First-principles data

Task: estimate the PW91 result for a sheet of ordered InSe0.75S0.25 (+2.4% in-plane biaxial strain) (remark: doubtful).
Answer: ionisation energy 5.92 eV

Q: What does PBE+D3(BJ) give for rhombohedral dibarium nitride [R-3m]?
A: The D(E) averaged from about 0.2 eV below to about 0.2 eV above EF is 0.635 states/eV per atom and the mean magnitude of the group velocity on the Fermi surface is 2.806 10⁵ m/s.

Task: estimate the HSE06 result for rhombohedral Pb6SnS7 [R-3m].
Answer: theoretical lowest direct bandgap 0.794 eV

Task: estimate the PBEsol result for monoclinic GeSi2O6 [C2] (uniaxial strain ε = +0.75% along [001]).
Answer: me* 0.54 m_0

Task: estimate the PET-MAD-S 1.6+D3(BJ) (machine-learned potential) result for tetragonal magnesium difluoride ((001)-plane biaxial strain: +0.5%).
Answer: strain energy 0.347 meV per atom and direction-averaged in-plane stress σip (positive for tension) 1.023 GPa

Task: estimate the PBEsol result for rock salt lead monotelluride [Fm-3m].
Answer: G_VRH 27.27 GPa, Hill-averaged Young's modulus 68.04 GPa, elastic stiffness c11 126.1 GPa, elastic stiffness c12 4.31 GPa and elastic stiffness c44 14.85 GPa
Measurements on it find a shear modulus of 21.1 GPa (rock salt, ultrasonic sound velocity), a Young's modulus of 54.1 GPa (300 K, ultrasonic pulse-echo), a C11 of 125.8 GPa (10 K, measured by Houston et al.), a C12 of 7.7 GPa (single crystal, 298 K, adiabatic) and a C44 of 13 GPa (rock salt, 300 K).

Q: What does PBE give for orthorhombic scandium orthotantalate [Pnc2] (uniaxial strain ε = +0.8% along [001])?
A: The theoretical bandgap energy is 3.52 eV.

Task: estimate the rev-vdW-DF2 result for BeLa2Sb2Te [P-6m2] (at 6 GPa).
Answer: theoretical bandgap energy 0.00 eV

Q: What does HSE06@PBE give for monoclinic La4S5O [Cm]?
A: The theoretical lowest direct bandgap is 3.754 eV.

Task: estimate the MACE-MPA-0 (machine-learned potential) result for monoclinic titanium orthosilicate [C2].
Answer: formation energy per atom -3.05 eV atom⁻¹

Task: estimate the LDA result for trigonal lanthanum gadolinium oxide [P3m1] ((0001)-plane biaxial strain: +2%).
Answer: net spin moment 1.40 μ_B/atom

Task: estimate the MACE-MPA-0 (machine-learned potential) result for trigonal ordered Ga0.25Al0.75N [P3m1] ((0001)-plane biaxial strain: +3%).
Answer: mean atomic volume 11.4 A^3/atom

Q: What does LDA give for trigonal InBN2 [P3m1]?
A: The me* is 0.21 m_0.

Task: estimate the PBEsol result for tetragonal ordered Ge0.5Si2.5N4 [I-4] ((110) biaxial strain, ε∥ = +2%, ε⊥ = 0) (remark: doubtful).
Answer: hole conductivity effective mass (directional harmonic mean) 1.352 m_0

Q: What does Stillinger-Weber (force field) give for trigonal Zn3Hg3Se2Te4 [P3m1]?
A: The incompressibility is 49 GPa.

Task: estimate the PBEsol result for tetragonal LaCoAgSi2 [I-4m2].
Answer: formation energy per atom -0.52 eV atom⁻¹

Task: estimate the PET-MAD-S 1.6 (machine-learned potential) result for hexagonal Ag2GaSn [P-6m2].
Answer: elastic stiffness c44 3.44 GPa, isotropic Poisson ratio (VRH) 0.446, longitudinal sound velocity vl (polycrystalline) 2.985 km s⁻¹, shear sound speed (polycrystalline) 0.933 km s⁻¹ and Debye temperature from elastic wave velocities 117.2 K

Task: estimate the MACE-MPA-0 (machine-learned potential) result for monoclinic TiNbSe2Te2 [Pm] (remark: without LO-TO splitting).
Answer: maximum zone-center phonon frequency (no LO-TO splitting) 272 cm-1

Task: estimate the r2SCAN result for a sheet of ordered In0.5Ga0.5S (lattice fixed to that of InGaSe2) (remark: doubtful).
Answer: electron affinity 4.92 eV

Task: estimate the PBE result for palladium.
Answer: elastic stiffness c44 63.09 GPa
In experiments on it, the C44 is 71.37 GPa (single crystal, 293 K, ultrasonic).

Task: estimate the PBE result for L10 iron palladium.
Answer: net spin moment 1.67 μ_B/atom
When FePd (alloy, Fm-3m) is measured, the saturation moment per atom is 1.685 μB (magnetic induction).

Task: estimate the PBE result for rhombohedral ordered Sc0.875In0.125N [R-3m] (+2.25% shear deformation between [0001] and [1-100]).
Answer: average nearest-neighbour interatomic distance 2.242 Å, shortest In nearest-neighbour distance 2.276 Å and longest center-to-vertex distance in the In coordination polyhedron 2.349 Å

Q: What does PBEsol give for indium monoantimonide?
A: The G_VRH is 20.11 GPa, the Hill-averaged Young's modulus is 52.13 GPa, the elastic stiffness c11 is 60.46 GPa, the elastic stiffness c12 is 33.65 GPa, the elastic stiffness c44 is 26.40 GPa and the isotropic Poisson ratio (VRH) is 0.296.
As measured, it has a shear modulus of 24.2 GPa (zincblende, isotropic polycrystal average), a Young's modulus of 61.9 GPa (zincblende, isotropic polycrystal average), a C11 of 66.69 GPa (single crystal, 300 K), a C12 of 36.45 GPa (single crystal, 300 K), a C44 of 31.11 GPa (298 K) and a Poisson's ratio of 0.27 (sphalerite).

Task: estimate the r2SCAN result for tetragonal FePd2PtNi4 [P4mm].
Answer: net spin moment 0.91 μ_B/atom